Simulation summary

With DFT (PBEsol), we obtain for Na2InSbI6 (space group #146) an average volume per atom of 39.7 Å³/atom.
With HISS, we obtain for PtNiGe2Si2 (space group #166) an average volume per atom of 15.3 Å³/atom.
Calculations on Sc3InO (space group Pm-3m) with r2SCAN meta-GGA yield an average volume per atom of 17.5 Å³/atom.
With DFT (PBEsol), we obtain for ordered Al0.25In0.75P0.25As0.25Sb0.5 (space group #8) an average volume per atom of 29.1 Å³/atom.
Calculations on Mg2CdO3 (space group #71) with vdW-DF-cx yield an average volume per atom of 11.0 Å³/atom.
Calculations on AgAlTe2 (space group I-42d) (-1.6% uniaxial strain along [110]) with r2SCAN meta-GGA yield an average volume per atom of 30.6 Å³/atom. Experimentally, unstrained AgAlTe2 (I-42d) has a volume of 29.31 Å³/atom (diffraction).
With N12, we obtain for TaAlSi (space group #153) an average volume per atom of 15.2 Å³/atom.
With HSE06 hybrid DFT, we obtain for ordered Ga0.5Al0.5As0.75Sb0.25 (space group #35) an average volume per atom of 24.4 Å³/atom.
Calculations on NiCoSe2 (space group #166) with DFT (PBEsol) yield an average volume per atom of 17.0 Å³/atom.
Calculations on Ta4TiN5 (space group P-6m2) with SevenNet-l3i5 (machine-learned potential) yield an average volume per atom of 10.8 Å³/atom.
With vdW-DF-C09, we obtain for Sc2AlN3 (space group I4/mmm) (+2.25% uniaxial strain along [001]) an average volume per atom of 10.6 Å³/atom.
With r2SCAN meta-GGA, we obtain for Cd4SnSiO8 (space group I-4) an average volume per atom of 14.7 Å³/atom.
Calculations on Mo2TaVC4 (space group #166) with DFT (PBEsol) yield an average volume per atom of 10.0 Å³/atom.
With r²SCAN+rVV10, we obtain for BaRh (space group #194) an average volume per atom of 29.3 Å³/atom.
Calculations on BF2 (space group #14) (at 2 GPa) with rVV10 yield an average volume per atom of 11.7 Å³/atom. Measurements on BF2 (P21/c) at ambient pressure find a volume of 14.07 Å³/atom (diffraction).
With ωB97X, we obtain for Rb2NaP (space group #194) an average volume per atom of 33.5 Å³/atom.
With AM05, we obtain for ordered NaMg0.5Zn0.5Sb0.25As0.75 (space group #42) an average volume per atom of 22.9 Å³/atom.
With optPBE-vdW, we obtain for Pb2CdSnTe4 (space group P4mm) (-2.4% biaxial strain in the (110) plane) an average volume per atom of 32.4 Å³/atom.
With DFT-LDA, we obtain for InAlSb2 (space group P-4m2) (at 2 GPa) an average volume per atom of 30.1 Å³/atom.
Calculations on CuHg2GaTe3S (space group #8) ((001) biaxial strain, ε = +1.2%) with HSE06 hybrid DFT yield an average volume per atom of 29.1 Å³/atom.
Calculations on InGeI2Br (space group #8) with r²SCAN+rVV10 yield an average volume per atom of 34.8 Å³/atom.
Calculations on ordered Ba0.75Ca0.25PAs (space group #8) with BEEF-vdW yield an average volume per atom of 27.1 Å³/atom.
Calculations on β-Ti3Au with PET-MAD-S 1.6 (machine-learned potential) yield an average volume per atom of 16.6 Å³/atom. Experiment gives it a volume of 16.54 Å³/atom (diffraction).
Calculations on ordered Mg0.25Hg0.75Te (space group #121) with optB88-vdW yield an average volume per atom of 36.0 Å³/atom.
Calculations on 1T-HfTe2 (space group P-3m1) with vdW-DF-cx yield an average volume per atom of 29.1 Å³/atom.
Calculations on ScMoN3 (space group #40) with HSE06 hybrid DFT yield an average volume per atom of 13.0 Å³/atom.
Calculations on Pd9AlSn2 (space group #164) with r2SCAN meta-GGA yield an average volume per atom of 15.5 Å³/atom.
With MS0, we obtain for Sc2Sn (space group P63/mmc) an average volume per atom of 22.7 Å³/atom.
Calculations on Cs3Au2I (space group #123) with SevenNet-0 (machine-learned potential) yield an average volume per atom of 45.1 Å³/atom.
With PET-OMAD-S (machine-learned potential), we obtain for ordered Na0.5Rb0.5BiS2 (space group #5) an average volume per atom of 28.0 Å³/atom.
Calculations on In5Al2P4As3 (space group #160) ((0001) biaxial strain, ε = +0.8%) with r2SCAN meta-GGA yield an average volume per atom of 25.6 Å³/atom.
With PET-OMAD-S (machine-learned potential), we obtain for MgSe2 (space group #58) an average volume per atom of 22.7 Å³/atom.